Computed values

Compound	Space group	Case	Functional	Remark	Volume [Å³/atom]	measured
TiAl	P-3m1	-	EAM (force field)	doubtful: it relaxed to a cell whose proportions differ from the given one's by over 8%	17.7	-
TiSiC₂	P4̄m2, No. 115	-	AM05	-	11.7	-
V	Im-3m	at 12 GPa	DFT (PBEsol)	-	12.3	V (Im-3m) at ambient pressure: volume 13.78 Å³/atom (diffraction)
alpha-Zr	-	-	PW91	-	23.3	volume 23.28 Å³/atom (diffraction)
AlB2-type TiB₂	-	at 7.5 GPa	DFT (PBEsol)	-	8.2	TiB2 (P6/mmm) at ambient pressure: volume 8.55 Å³/atom (diffraction)
ZnTe	F4̄3m, No. 216	-	r2SCAN meta-GGA	-	28.3	volume 28.08 Å³/atom (diffraction)
antifluorite Mg₂Ge	Fm3̄m, No. 225	at 4.5 GPa	DFT-LDA	-	19.8	-
AlInPSb	P3m1, No. 156	-	DFT (PBE)	-	28.1	-
NiZr₂	I4/mcm, No. 140	-	DFT-LDA	-	17.2	volume 18.47 Å³/atom (diffraction)
HfGeO4	Cmmm	-	DFT (PBEsol)	-	10.9	HfGeO4 (I41/a): volume 10.34 Å³/atom (diffraction)
rutile-type IrO₂	-	at 6 GPa	DFT (PBEsol)	-	10.3	IrO2 (P42/mnm) at ambient pressure: volume 10.68 Å³/atom (diffraction)
BiNaS₂	R3̄m, No. 166	-	revTPSS	-	23.9	-
LaKS₂	R3̄m, No. 166	-	DFT (PBEsol)	-	28.2	volume 28.79 Å³/atom (300 K, diffraction)
ZrTa2C3	P-3m1	-	LAK	-	11.9	-
body-centered cubic Mo	-	at 5 GPa	DFT-LDA	-	14.9	Mo (Im-3m) at ambient pressure: volume 15.59 Å³/atom (diffraction)
B2 RuSc	Pm3̄m, No. 221	+0.5% (001) biaxial strain	DFT (PBEsol)	-	16.0	unstrained RuSc (Pm-3m): volume 16.43 Å³/atom (diffraction)